DFT results

HSE06 gives the (100) surface of SrLa2S2F4 (I4/mmm) (4.0 Å film) a surface energy of 0.47 J/m². HSE06 gives a (100) film of CoPt2Ni (about 9 Å thick ({110} on the underlying tetragonal axes)) a calculated band gap of 0.00 eV. PET-MAD-S 1.6 (machine-learned potential) gives the (010) surface of Sr2Ag2ZrS5 (C2/m) (5.8 Å film) a surface energy of 0.88 J/m². HSE06 predicts that an indium-on-gold substitution (In_{Au}) (next to 8 Au and 4 Cu) in Au4Cu (I4/mmm, #139) (1/20 substitution) (remark: doubtful: it includes the strain energy of another functional's geometry) has a substitution energy of -0.45 eV. r2SCAN+D3(BJ) gives In3Mg19Sn2 (P1, #1) (near configuration) a density of states within about 0.4 eV of the Fermi level of 0.392 states/eV per atom. rVV10 predicts that a neutral vacant selenium site (Va_{Se}) (next to 2 Nb and 1 Pd) in Nb2PdS2Se4 (C2/m, #12) (simulation box of 27 atoms) has a density of states within about 0.4 eV of the Fermi level of 0.370 states/eV per atom. r2SCAN predicts that the (100) facet of PbFCl-type BaClF (slab thickness = 4.4 Å) has an electron affinity of 1.18 eV. r2SCAN gives a titanium-on-niobium substitution (Ti_{Nb}) (next to 2 Nb, 4 Ni and 6 Rh) in NbNiRh (Amm2, #38) (Ti doping level: 8.33%) a lattice constant a of 3.885 Å, a lattice constant b of 3.581 Å, a lattice constant c of 12.04 Å, a mean distance from the doped site to its 12 nearest neighbours of 2.719 Å and a change in volume per atom of -0.513 %. PBEsol predicts that Np3O4Se4Th (I4mm, #107) has a largest spin moment on one atom of 3.185 μB and an energy of mixing from NpOSe and ThOSe in the P4/nmm structure of 33.37 meV/atom. PET-OMat-S (machine-learned potential) gives a neutral vacant iron site (Va_{Fe}) in B6Fe2U (Immm, #71) (27-atom host supercell, chemical potentials taken from the elemental phases) a formation energy of 2.54 eV. SCAN+rVV10 gives a neutral titanium-on-germanium antisite (Ti_{Ge}) in GeHfTi (P4/nmm, #129) (24-atom host supercell, chemical potentials taken from the elemental phases) (remark: doubtful: it includes the strain energy of another functional's geometry) a formation energy of 3.51 eV. HISS+SOC gives the (110) facet of In3Pt2Y2 (C2/m, #12) (slab thickness = 11.9 Å) a calculated band gap of 0.00 eV. PET-OMat-S (machine-learned potential) predicts that Co6Ni6Pd3Pt (Fmm2, #42) has a transverse speed of sound in a polycrystal of 2.911 km/s and an elastic Debye temperature of 420.9 K. PBEsol predicts that a magnesium-on-scandium substitution (Mg_{Sc}) (site 2 of 2) in Pd5Sc4Zr (P4/mmm, #123) (Mg doping level: 25%) has a density of states within about 0.4 eV of the Fermi level of 0.691 states/eV per atom. HISS gives MnCoPdAu6 (Cm) a volume of 16.6 Å³ per atom. PBEsol predicts that the (110) facet of HfMgPdZr (P4mm, #99) (slab thickness = 11.5 Å) has a work function of 3.94 eV. r2SCAN+SOC predicts that the (10-10) facet of GaIn2Mg6 (P-62m, #189) (slab thickness = 6.9 Å) (remark: doubtful: it includes the strain energy of another functional's geometry) has a surface energy of 0.67 J/m². SG4 gives a neutral Sc-on-Pt antisite in ScHfPt (Pnma) (24-atom cell) a density of states within about 0.4 eV of the Fermi level of 0.865 states/eV per atom. HSE06 gives the (010) surface of CaYIr2Ga (Imm2) (8.6 Å film) (remark: doubtful) a work function of 3.38 eV. r2SCAN gives a neutral vacant phosphorus site (Va_{P}) in AsCdPSi (I2_12_12_1, #24) (simulation box of 32 atoms) a mean outward shift of the defect site's first shell of neighbours of -0.310 Å and a largest shift of a host atom of 0.644 Å. r2SCAN gives the (100) surface of CrIr2Rh (I-4m2) (7.5 Å film) a magnetic moment of 0.60 μB per atom. vdW-DF2 predicts that the (11-20) surface of CaY2Te3 (P-3m1) (4.4 Å film) has a calculated band gap of 0.00 eV. r2SCAN+SOC predicts that the (110) facet of MoRhTaTi (F-43m, #216) (slab thickness = 6.6 Å) has a work function of 4.58 eV. In the lab, Sr2H3NO6 (P-62m) shows a = 6.604, c = 3.558 Å (single crystal, single-crystal X-ray diffraction). HSE06 gives Sr2H3NO6 (P-62m) a lattice constant a of 6.637 Å and a lattice constant c of 3.566 Å. r2SCAN predicts that RaPo3 (P4/mbm) has a volume of 40.3 Å³ per atom. LDA predicts that Te substituting for P in SrAu2P (I-4m2) (1 in 9) has a density of states within about 0.4 eV of the Fermi level of 0.347 states/eV per atom. r2SCAN gives Mo7Pt3W2 (Pm, #6) a density of states within about 0.4 eV of the Fermi level of 0.769 states/eV per atom. r2SCAN+rVV10 predicts that the (110) facet of MoNiO4 (Cmcm, #63) (slab thickness = 9.4 Å) has a largest spin moment on one atom of 1.716 μB. HSE06+D3(BJ) predicts that an arsenic-on-sulfur substitution (As_{S}) in Ga2SSe (R-3m, #166) (1/8 substitution) has a calculated widest gap near the Fermi level of 1.462 eV and a calculated gap between filled and empty levels of 0.000 eV. PBEsol predicts that neutral interstitial boron (B_{i}) in AlBGaN3 (Cmc2_1, #36) (24-atom host supercell, chemical potentials taken from the elemental phases) has a formation energy of 4.63 eV. LDA predicts that a neutral vacant nitrogen site (Va_{N}) (site 4 of 4) in CN4VZr4 (P1, #1) (simulation box of 30 atoms) has a density of states within about 0.4 eV of the Fermi level of 0.423 states/eV per atom. Experiment gives undoped Pb4SnSe4Te (alloy, Fm-3m) a band gap of 0.14 eV (300 K, handbook value). PBEsol predicts that Al substituting for Pb (site 2 of 4) in Pb4SnSe4Te (Cm) (1 in 12) has a calculated widest gap near the Fermi level of 0.352 eV and a calculated gap between filled and empty levels of 0.000 eV.